- antiperovskite La3InN [Pm-3m]: HISS volume per atom 27.1 Å³ per atom [measured: volume 26.96 Å³/atom (diffraction)]
- rhombohedral In2 Lu2 N7 Sc3 [No. 160]: DFT (r2SCAN) low-frequency dielectric constant 44.0